formula; space group; system; method; remark; volume [A^3/atom]; measured
2H-CuAlO2; P63/mmc; -; AM05; -; 10.0; volume 9.99 Å³/atom (diffraction)
Zn5Cd3S6Te2; P3m1; (0001) biaxial strain, ε = -1.6%; PBEsol; -; 22.9; -
Au4K2AsP; C2; I-4-type ordering; MACE-MPA-0 (machine-learned potential); doubtful; 32.0; -
PbCuAu2Te4; I-42m; -; HSE06; -; 31.0; -
Fe6InSb; P4/mmm; -; r²SCAN; -; 14.0; -
Ag2Al2GeO6; C2/m; -; PBEsol; -; 11.2; -
In5BP2As4; P4mm; -; MACE-MPA-0 (machine-learned potential); -; 22.3; -
BiTaO4; Cmc21; -; MACE-MPA-0+D3(BJ) (machine-learned potential); -; 13.9; BiTaO4 (Pnna): volume 13.72 Å³/atom (diffraction)
PbTaY; P4/nmm; -; r²SCAN+rVV10; -; 24.1; -
CrHf5N6; C2/m; -; HSE06; not the ground state; 11.2; -
MoNbSe4; P-3m1; [11-20] axis strained uniaxially by -1%; r²SCAN+D3(BJ); -; 21.1; -
Al4AgCuNi6; I4/mmm; -; AM05; -; 11.8; -
Au4Ti; C2/m; -; PBEsol; -; 16.7; -
ZnAl3Au2; Pn-3m; -; HSE06; -; 18.3; -
PdTe2; P-3m1; -; OFR2; -; 24.2; volume 23.90 Å³/atom (113 K, diffraction)
W3Ti2Si2C7; R3m; -1% uniaxial strain along [0001]; r²SCAN; -; 12.2; -